Calculated properties

crystal & symmetry & case & theory & remark & result & experiment \\
\hline
chalcopyrite silver gallium telluride & - & - & r²SCAN0 & - & enthalpy of formation -0.4 eV/atom & formation enthalpy = -140.2 kJ/mol, or -0.3633 eV/atom \\
neodymium phosphate (NdPO4) & P21/c & - & revPBE & - & clamped-ion dielectric permittivity ε(∞) 3.46 & - \\
klockmannite copper(II) selenide & P63/mmc & - & rev-vdW-DF2 & - & lattice constant a 4.012 Å; unit-cell parameter c 17.401 Å & a = 3.938, c = 17.25 Å (diffraction) \\
δ-titanium nitride & - & - & HSE06+D3 & - & mean atomic volume 9 Å^3/atom & volume = 9.49 Å³/atom (diffraction) \\
trirutile nickel tantalate & - & - & HSE06+D3 & D3 may have made this false & computed minimum vertical gap between the valence and conduction bands 4.59 eV & - \\
lead(II) oxide (PbO) & P4/nmm & - & revPBE & it relaxed far from the starting structure & mean atomic volume 36 Å^3/atom & volume = 19.84 Å³/atom (diffraction) \\
inverse spinel cobalt ferrite & Imma & - & BLYP & - & G (polycrystalline average) 58.4 GPa; aggregate Young's modulus 157 GPa; ν_iso 0.343 & CoFe2O4 (Fd-3m): Poisson's ratio = 0.307 (polycrystal, 95% dense, ultrasonic longitudinal and transverse speeds) \\
double perovskite lanthanum magnesium titanate & - & with r2SCAN cell and atomic positions & DD-RSH-CAM with spin-orbit coupling & - & computed minimum vertical gap between the valence and conduction bands 6.21 eV & - \\
Tl2CeP2S7 & P21/c & - & revPBE+D3 & D3 may have made this false; it relaxed far from the starting structure & enthalpy of formation -0.8 eV/atom & - \\
rock-salt SrSe & Fm-3m & - & r²SCAN & of the electrons alone, at long wavelengths & index of refraction (n) 2.16; linear birefringence 0.000 & refractive index = 2.22 (at 589 nm) \\
forsterite (Mg2SiO4) & Pnma & - & vdW-DF-cx & - & mean atomic volume 10 Å^3/atom & volume = 10.37 Å³/atom (diffraction) \\
TaNi3 & P21/m & - & vdW-DF3-opt2 & - & lattice constant a 4.513 Å; b 5.090 Å; unit-cell parameter c 8.591 Å; β 100.80 degrees & a = 4.532, b = 5.125, c = 8.632 Å (quoted cell, on the paper's own axes) \\